| crystal | symmetry | case | experiment | functional | cell volume per atom [Å³/atom] |
|---|---|---|---|---|---|
| Zr₂AgAl | I4/mmm | - | - | TM | 19 |
| Ba₂AlBiO₆ | Fm3̄m | - | - | DFT-r2SCAN | 13 |
| InAl₂PAs₂ | Imm2 | at a pressure of 2 GPa | - | DFT-PBEsol | 23 |
| MgHgO2 | R-3m | - | - | DFT-HSE06 | 13 |
| Ti₃MoAl₂ | P3̄m1 | - | - | PET-MAD-S 1.6 (machine-learned potential) | 16 |
| epsilon-indium monoselenide | - | uniaxial [0001] strain of +1.6% | - | PET-OMAD-S+D3(BJ) (machine-learned potential) | 28 |
| MgZnS₂ | I4̄2d | uniaxial [110] strain of +3% | - | DFT-r2SCAN | 21 |
| Ga₂InAsSb₂ | Imm2 | uniaxial [001] strain of +4.5% | - | DFT-PBEsol | 29 |
| PbSe2 | I4/mcm | at 0.5 GPa | - | GFN1-xTB (tight binding) | 23 |
| MgTi₂Au₃ | P4/mmm | - | - | HISS | 17 |
| HfPd₂ | Fmmm | - | - | DFT-r2SCAN | 17 |
| SnGe₅Si₂ | Pmm2 | - | - | GFN1-xTB (tight binding) | 25 |
| In2Ga2AlAs5 | R3m | - | - | CAM-B3LYP+SOC | 25 |
| NaAu₃ZrTe₄ | P4̄3m | - | - | DFT-PBEsol | 30 |
| NbTi3C2N2 | I4/mmm | - | - | GFN1-xTB (tight binding) | 9 |
| Ga₅B₃As₈ | R3m | - | - | DFT-r2SCAN | 19 |
| FeZnAl | Fmm2 | - | - | MACE-MPA-0 (machine-learned potential) | 13 |
| Se4O9 | R-3 | -3% biaxial strain in the (0001) plane | - | MACE-MPA-0+D3(BJ) (machine-learned potential) | 13 |
| Ag₂O₃ (silver(III) oxide) | Fdd2 | -2% (100) biaxial strain | unstrained Ag2O3 (Fdd2): volume = 12.36 Å³/atom (diffraction) | r²SCAN0 | 12 |
| Ag2Ga2SeSTe2 | C2 | - | - | WC | 26 |
| 2H-SnS2 | P-3m1 | +0.8% uniaxial strain along [11-20] | - | rev-vdW-DF2 | 23 |
| ZrTi4Mn | P-1 | - | - | DFT-HSE06 | 17 |
| Mg₅S₂Te₃ | I4̄m2 | - | - | HISS | 29 |
| InAsS₃Se | P1 | - | - | SevenNet-l3i5 (machine-learned potential) | 29 |
| BaIrZn₃ | I4mm | - | - | r²SCAN+SOC | 22 |
| Sc₃SiC | Pm3̄m | - | - | BEEF-vdW | 17 |
| W₂MoPt | Pmmm | - | - | DFT-PBEsol | 15 |
| Heusler HfPd₂Sn | - | +0.8% (001) biaxial strain | - | BEEF-vdW | 18 |
| Ga₄TeSeS₂ | Cm | - | - | rVV10 | 26 |
| Sn₃STe₃Se₂ | P1 | - | - | DFT (LDA) | 27 |
| NaBiSe₂ | R3̄m | - | - | DFT (LDA) | 26 |
| W₂Nb₂Ge₃Si₅ | P4mm | - | - | vdW-DF3-opt1 | 15 |